DFT results

## B2 AgSc
DFT-PBEsol results
bulk modulus K: 93 GPa

## NiPdGeSi [Pm]
MACE-MPA-0 (machine-learned potential) results
bulk modulus K: 132 GPa

## MoTi₃Si₃Ge [Pm]
PET-OMat-S (machine-learned potential) results
bulk modulus K: 148 GPa

## Ga2AlPAs2 [I-4m2]
GFN1-xTB (tight binding) results
bulk modulus K: 63 GPa

## ordered GaTe₀.₂₅Se₀.₂₅S₀.₅ [P3m1]
PET-MAD-S 1.6+D3(BJ) (machine-learned potential) results
bulk modulus K: 33 GPa

## cubic PbCsBr₃ [Pm3̄m]
DFT (r2SCAN) results
bulk modulus K: 21 GPa
observed: PbCsBr3 (Pnma): bulk modulus = 15.5 GPa

## Si₆CSn₅ [Cm]
PET-OMat-S (machine-learned potential) results
bulk modulus K: 38 GPa

## CoPtAl2 [P4/mmm]
DFT-PBEsol results
bulk modulus K: 194 GPa

## gamma-InSe [R3m]
DFT (LDA) results
bulk modulus K: 29 GPa
observed: bulk modulus = 35 GPa (3-layer polytype, ultrasonic measurement)

## ordered Hg₀.₅Zn₀.₅Te [R3m]
PET-MAD-S 1.6 (machine-learned potential) results
bulk modulus K: 43 GPa

## Pd [Fm3̄m]
PW91 results
bulk modulus K: 169 GPa
observed: bulk modulus = 181 GPa (fcc)

## CsYMoWO8 [P3m1]
DFT-PBE results
bulk modulus K: 19 GPa

## In2GaAs3 [P3m1], on the lattice of In2GaSb3
DFT (r2SCAN) results
bulk modulus K: 16 GPa

## ordered Cd₀.₇₅Hg₀.₂₅Se [P4̄3m]
PET-OMAD-S (machine-learned potential) results
bulk modulus K: 51 GPa

## B1 PbTe
DFT-PBE results
bulk modulus K: 39 GPa
observed: bulk modulus = 41.3 GPa (cubic, from single-crystal elastic constants)

## Zr₂As₃NS₁₂ [Pm]
PET-MAD-S 1.6 (machine-learned potential) results
bulk modulus K: 21 GPa

## Bi₂Mg₂Ca [P3̄m1]
MACE-MPA-0+D3(BJ) (machine-learned potential) results
bulk modulus K: 40 GPa
observed: bulk modulus = 37 GPa (synchrotron XRD in a diamond anvil cell)

## L12 PdFe₃ [Pm3̄m]
DFT-PBE results
bulk modulus K: 162 GPa

## Co4NiSi10 [Immm]
PET-OMat-S (machine-learned potential) results
bulk modulus K: 164 GPa

## ordered Ge₀.₅Si₀.₅C [P3m1]
MACE-MPA-0 (machine-learned potential) results
bulk modulus K: 183 GPa

## Nb₂YLaO₈ [C2]
DFT-PBE results
bulk modulus K: 101 GPa

## NiPt₃GeSi₃ [Pm]
MACE-MPA-0 (machine-learned potential) results
bulk modulus K: 171 GPa

## rock-salt TiC [Fm-3m]
WC results
bulk modulus K: 268 GPa
observed: bulk modulus = 242 GPa (rock-salt)

## AgSbS₂ [R3m]
DFT-PBEsol results
bulk modulus K: 65 GPa